GGA-PBE run on orthorhombic O8Si2SnTi (space group Immm) finished: formation energy = -2.26 eV/atom
GGA-PBEsol run on monoclinic lanthanum yttrium oxide (La4Y2O9) (space group C2/m) finished: hole mass (harmonic mean over directions) = 1.769 m_e
r2SCAN+D3(BJ) run on wurtzite ZnTe (space group P63mc) (remark: doubtful: it includes the strain energy of another functional's geometry) finished: formation energy = -0.52 eV/atom [measured: ZnTe (F-43m): formation enthalpy = -119.3 kJ/mol (298 K)]
WC run on trigonal C2GePb3 (space group P3m1), -0.75% equibiaxial strain in (0001) finished: density of states within about 0.2 eV of the Fermi level = 0.252 states/eV per atom
GGA-PBEsol run on hexagonal Cu2SeTe (space group P-6m2), uniaxial strain ε = -0.8% along [0001] finished: lattice constant a = 4.010 Å, lattice constant c = 5.184 Å, density = 7.677 g/cm³, mean distance to the nearest neighbour = 2.582 Å, shortest distance from Te to its first shell of neighbours = 2.673 Å, longest distance from Te to its first shell of neighbours = 2.673 Å
GGA-PBE run on rutile-type F2V finished: lattice constant a = 4.829 Å, lattice constant c = 3.286 Å, density = 3.854 g/cm³, mean distance to the nearest neighbour = 2.093 Å, shortest distance from F to its first shell of neighbours = 2.093 Å, longest distance from F to its first shell of neighbours = 2.109 Å [measured: a = 4.8, c = 3.24 Å (rutile, X-ray diffraction), density = 3.96 g/cm³ (293 K)]
LDA run on monoclinic Ge4Si (space group C2/m) finished: calculated band gap = 0.48 eV [measured: Ge0.8Si0.2 (diamond, random alloy, Fd-3m): band gap = 0.85 eV (300 K)]
GFN1-xTB (tight binding) run on 19H-SiC (space group P3m1) finished: calculated band gap = 2.31 eV [measured: SiC (phase not stated): band gap = 3.0 eV (298 K)]
GGA-PBEsol run on monoclinic Cd3Hg3S4Se2 (space group Cm), uniaxial strain ε = +1.6% along [100] finished: longest distance from Se to its first shell of neighbours = 2.655 Å, mean transverse strain = -0.590 %
GGA-PBEsol run on monoclinic tantalum vanadium sulfide (TaVS5) (space group P2/m), pressurized to 6 GPa finished: lattice constant a = 4.504 Å, lattice constant b = 3.744 Å, lattice constant c = 14.59 Å, density = 5.303 g/cm³, mean distance to the nearest neighbour = 2.286 Å, shortest distance from V to its first shell of neighbours = 2.212 Å
revPBE run on monoclinic barium bismuth lead nitride (Ba2BiPbN6) (space group C2/m), fixed Ba2BiPbO6 cell finished: density of states within about 0.2 eV of the Fermi level = 1.235 states/eV per atom
r2SCAN+rVV10 run on monoclinic AlNbO4, -4.5% equibiaxial strain in (001) finished: energy relative to the unstrained cell = 65.29 meV/atom, mean in-plane stress, positive in tension = -20.32 GPa
GGA-PBE run on trigonal tantalum ruthenium nitride (TaRu3N4) (space group P-3m1), fixed TaMo3N4 cell finished: mean distance to the nearest neighbour = 2.091 Å, mean distance from the Ru site to its 6 nearest neighbours = 2.243 Å
GGA-PBE run on Au4In3Sn (space group Pmm2), +3% biaxial strain in the (010) plane, other dimensions held (remark: doubtful: the k-mesh, or the interpolation on it, may be too coarse) finished: density of states within about 0.2 eV of the Fermi level = 0.333 states/eV per atom
GW (G0W0 from PBE) run on tetragonal BaTiO3 (space group P4mm), +2% biaxial strain in the (001) plane finished: calculated smallest direct gap = 3.651 eV [measured: unstrained BaTiO3 (tetragonal, P4mm): smallest direct gap = 3.05 eV (single crystal, 298 K, from k^2 extrapolation, optical absorption edge)]
GGA-PBE run on monoclinic As3Ga4P (space group Cm) finished: volume = 23.0 Å³/atom
revPBE+D3 run on Mg3Cd4HgSe8 (space group Pm), +2% biaxial strain in the (010) plane finished: hole mass (harmonic mean over directions) = 0.330 m_e, energy relative to the unstrained cell = 3.517 meV/atom, mean in-plane stress, positive in tension = 1.085 GPa
AM05 run on trigonal CaO12PbSb4 (space group P-31m) finished: calculated band gap = 2.49 eV
PBE+rVV10L run on GeInSbTe4, sheet, fixed GeBiSbTe4 cell (remark: doubtful) finished: electron affinity = 4.91 eV
rVV10 run on Pd2Ni2SiGe3 (space group Pm) finished: density of states within about 0.2 eV of the Fermi level = 0.305 states/eV per atom
GGA-PBEsol run on rhombohedral Cl2CuN2Rh2 (space group R3m), +0.75% equibiaxial strain in (11-20) finished: lattice constant a = 6.228 Å, lattice constant c = 17.37 Å, density = 6.334 g/cm³, mean distance to the nearest neighbour = 2.059 Å, shortest distance from Cl to its first shell of neighbours = 2.279 Å, longest distance from Cl to its first shell of neighbours = 2.638 Å
LAK run on ZrGe (space group Cmcm) (remark: doubtful: it includes the strain energy of another functional's geometry) finished: formation energy = -0.53 eV/atom
r2SCAN+rVV10 run on monoclinic hafnium titanium silicide (HfTi3Si4) (space group P2_1/m), +3% biaxial (001) strain at constant perpendicular cell length finished: density of states within about 0.4 eV of the Fermi level = 0.403 states/eV per atom
GGA-PBEsol run on SrMgHfTiO6 (space group F-43m) finished: density = 5.764 g/cm³, mean distance to the nearest neighbour = 2.117 Å, lattice constant a = 7.939 Å, mean distance from the Sr site to its 12 nearest neighbours = 2.807 Å